Calculated properties

Cu in Fm-3m, +0.8% biaxial strain in the (001) plane; EAM (force field); volume 12.1 Å³/atom; vs experiment: unstrained Cu (Fm-3m): volume = 11.83 Å³/atom (diffraction)
GaAl<sub>3</sub>As<sub>4</sub> in P-43m; PBEsol; hole mass (harmonic mean over directions) 0.194 m_e